Crystal & Space group & Case & Method & Remark & Result & lab value \\
\hline
BaCu2SiS3Se & P1 & - & PBEsol & - & mean atomic volume 22 A^3/atom & - \\
vanadium tungsten molybdenum silicide VWMo$_{2}$Si$_{8}$ & P4/mmm & - & HSE06 & - & lowest optical phonon frequency at Γ (imaginary shown as negative) 115.5 cm-1 & - \\
CdPb$_{2}$S$_{2}$Se & Cm & - & PBEsol & without LO-TO splitting & top zone-centre optical mode 256 cm-1 & - \\
copper zinc tin oxide CuZnSn$_{2}$O$_{6}$ & R3 & - & SevenNet-l3i5 (machine-learned potential) & - & mean atomic volume 12 A^3/atom & - \\
Mg3ScAg4 & P4/mmm & - & LDA & - & density of states within about 0.2 eV of the Fermi energy 0.469 states/eV per atom & - \\
Ag2CdSiS4 & Pmn21 & - & HSE06 & - & calculated direct gap E$_{g}$,dir 2.213 eV & band gap 2.56 eV (powder, diffuse reflectance) \\
In4AlAs2Sb3 & Imm2 & - & r2SCAN & - & cell parameter a 4.443 Å; b-axis length 4.462 Å; unit-cell edge length c 31.43 Å; D$_{calc}$ 5.337 g/cm³; average nearest-neighbor distance 2.701 Å & - \\
HgCu$_{2}$Br$_{2}$I$_{2}$ & P1 & - & GFN1-xTB (tight binding) & - & mean atomic volume 31 A^3/atom & - \\
TaNbSi3C5 & P3m1 & - & LDA & - & mean atomic volume 12 A^3/atom & - \\
In3AlP2As2 & P3m1 & - & LDA & - & mean atomic volume 25 A^3/atom & - \\
lutetium indium gallium nitride Lu$_{2}$In$_{2}$GaN$_{5}$ & R$\bar{3}$m & - & r2SCAN & - & reciprocal of the direction-averaged inverse hole effective mass 0.680 m_e & - \\
B2AsP & P3m1 & 4 + 4 superlattice & GFN1-xTB (tight binding) & - & mean atomic volume 13 A^3/atom & - \\